Simulation summary

Calculations on TaNbC in P-3m1 (2 + 2 superlattice) with DFT (PBEsol) yield a ΔEf of -0.61 eV/atom.
Experiment gives CdTe (F-43m) at ambient pressure a volume of 34.01 Å³/atom (diffraction). Calculations on zinc-blende CdTe in F-43m (at 4 GPa) with PET-MAD-S 1.6+D3(BJ) (machine-learned potential) yield a V/N of 31.8 Å³/atom.
Calculations on trigonal ordered Zn0.5Hg0.5Se in P3m1 with PBE+D3(BJ) yield a bulk modulus B of 53 GPa.
With LDA (VWN), we obtain for cubic lithium zinc phosphide in F-43m a calculated lowest direct bandgap of 1.538 eV.
When unstrained Bi2O2Se (I4/mmm) is measured, the volume is 18.49 Å³/atom (diffraction). With DFT (PBEsol), we obtain for Bi2O2Se in I4/mmm (+2.25% biaxial strain in the (001) plane) a V/N of 18.7 Å³/atom.
With PBEsol+D3, we obtain for alpha-quartz silicon(IV) oxide in P3_121 (+1.2% [0001] uniaxial strain) an energy relative to the unstrained structure of 0.648 meV per atom and a tension-positive uniaxial stress of 1.505 GPa.
With DFT (PBEsol), we obtain for rhombohedral WGeC2 in R3m a directionally averaged resistivity–mean free path product of 15.42 10⁻¹⁶ Ω m², a basal-plane resistivity scaling figure of merit (ρ0λ) of 13.77 10⁻¹⁶ Ω m², an out-of-plane (c-axis) ρλ product of 20.27 10⁻¹⁶ Ω m², an isotropic Poisson ratio (VRH) of 0.305, an aggregate compressional wave velocity VP of 5.884 km/s and an aggregate shear-wave velocity VS of 3.119 km/s.
Calculations on LiMg in P4/mmm (1 + 1 superlattice) with MEAM (force field) yield a V/N of 19.8 Å³/atom.
As measured, Ba (Im-3m) has a density of 3594 kg/m³ (293 K). Calculations on body-centered cubic elemental barium with DFT (PBEsol) yield a theoretical density of 3.922 g/cc and an average distance from Ba to its 8 nearest neighbors of 4.227 Å.
Calculations on trigonal RuIrAgCu in P3m1 with DFT (r2SCAN) yield a V/N of 14.2 Å³/atom.
When unstrained MgSnN2 (alloy, Fm-3m) is measured, the band gap is 2.3 eV. With HSE06@PBE, we obtain for rhombohedral magnesium tin nitride in R-3m (in the MgGeN2 lattice) a calculated lowest direct bandgap of 5.051 eV.
Calculations on Mg2ZnO3 in I4/mmm (+2.25% biaxial strain in the (001) plane, other dimensions held) with DFT (PBE) yield an electron band mass of 0.28 m_0.